PBEsol predicts that ScNiO3 (space group R3) (remark: doubtful: the cells may be in different spin or electronic states, so their differences needn't come from the stated change) has a ΔHf of -2.1 eV per atom.
PBE+D3(BJ) predicts that trigonal ZnAl2SiO6 (space group No. 164) (pressure: 1.5 GPa) has a computed energy band gap of 0.6 eV.
r2SCAN gives cubic MgZnSc4O8 (space group No. 216) (uniaxial strain ε = -1.2% along [001]) a hole eff. mass (directional harmonic avg.) of 1.429 mₑ, a strain energy per atom of 0.909 meV per atom and an applied uniaxial stress (σ > 0 for tension) of -1.888 GPa.
r2SCAN predicts that Pb5STe4 (space group I4/mmm) has a hole eff. mass (directional harmonic avg.) of 0.143 mₑ.
PBEsol predicts that calcite-type vanadium(III) borate (space group No. 167) has a near-Fermi-level density of states (DOS, window half-width ≈ 0.2 eV) of 0.400 states/eV per atom, a spin polarization near EF of 100 % and a largest on-site spin moment of 1.896 μ_B.
HSEsol gives tetragonal lead zirconate titanate 50/50 (space group No. 107) (biaxially strained by -1% in the (100) plane) a computed energy band gap of 3.7 eV.
SevenNet-l3i5 (machine-learned potential) predicts that orthorhombic Zr2HfO6 (space group No. 71) has a mean atomic volume of 11 Å3/atom.
r2SCAN gives trigonal ordered Mg0.25Zn0.75O (space group No. 156) ((0001) biaxial strain, ε∥ = +2%, ε⊥ = 0) an electron effective mass of 0.23 mₑ.
PBEsol gives trigonal W2Mo (space group No. 164) (biaxially strained by -1.5% in the (0001) plane) (remark: without LO-TO splitting) a highest optical phonon frequency at Γ of 244 cm⁻¹.
PBE predicts that an atomically thin sheet of chromic chloride has an ionisation energy of 6.9 eV.
PBEsol gives an atomically thin sheet of ordered W0.5Mo0.5Se2 an electron affinity of 3.8 eV.
SevenNet-l3i5+D3(BJ) (machine-learned potential) gives monoclinic NbNO (space group No. 12) a mean atomic volume of 14 Å3/atom. In experiments on NbNO (P21/c), the volume is 10.65 Å³/atom (diffraction).
PET-OMAD-S (machine-learned potential) predicts that monoclinic ZrGeSiN4 (space group No. 8) (remark: without LO-TO splitting) has a highest optical phonon frequency at Γ of 964 cm⁻¹.
MACE-MPA-0 (machine-learned potential) gives hexagonal MgIn2SbP (space group No. 186) a ΔHf of -0.2 eV per atom.
r2SCAN gives cubic cobalt metal (space group No. 227) (remark: without LO-TO splitting) a highest optical phonon frequency at Γ of 447 cm⁻¹.
PBEsol gives tetragonal Al3Ta2N3O4 (space group No. 119) a mean atomic volume of 12 Å3/atom.
GFN1-xTB (tight binding) predicts that SnSi5 (space group C2/m) (+3% biaxial strain in the (100) plane) has a strain energy per atom of 18.93 meV per atom and a half-trace of the in-plane stress tensor (compression negative) of 4.174 GPa.
MACE-MPA-0+D3(BJ) (machine-learned potential) predicts that trigonal CsNaSeO4 (space group No. 164) (remark: without LO-TO splitting) has a highest optical phonon frequency at Γ of 878 cm⁻¹.
PBEsol predicts that stannite copper cadmium tin selenide has a mean atomic volume of 24 Å3/atom. As measured, it has a volume of 24.26 Å³/atom (diffraction).
PET-OMat-S (machine-learned potential) gives monoclinic Ge4SSeTe2 (space group No. 12) (pressure: 1 GPa) a mean atomic volume of 24 Å3/atom.
PBEsol predicts that monoclinic Nb2TiVS8 (space group No. 8) (biaxially strained by +1% in the (001) plane) has a mean atomic volume of 21 Å3/atom.
MACE-MPA-0 (machine-learned potential) predicts that orthorhombic Na4Au3 (space group No. 65) (biaxially strained by +0.5% in the (001) plane) has a mean atomic volume of 22 Å3/atom.
r2SCAN gives cubic GaCoO3 (space group No. 221) (in the unit cell of InCoO3) a computed energy band gap of 0.0 eV.
PBEsol gives Ba3NAs (space group Pm-3m) (-0.5% uniaxial strain along [111]) (remark: without LO-TO splitting) a highest optical phonon frequency at Γ of 119 cm⁻¹.